First-principles data

crystal, symmetry, case, functional, result, measured
rhombohedral Ge5SiN8, #166, -, MACE-MPA-0+D3(BJ) (machine-learned potential), incompressibility 218 GPa, -
h-MgO, P63/mmc, -2.4% biaxial strain in the (11-20) plane, DFT-PBEsol, calculated bandgap energy 3.4 eV, unstrained MgO (Fm-3m): band gap 7.8 eV